Computed values

## TaW3 (Pm-3m), on the lattice of TaCo3
LDA results
calculated band-gap energy: 0.00 eV

## ordered RuGe0.5Si0.5 (P4/mmm)
LDA results
calculated band-gap energy: 0.00 eV
experiment: RuGe0.5Si0.5 (alloy, P213): band gap = 0.2 eV (electrical transport)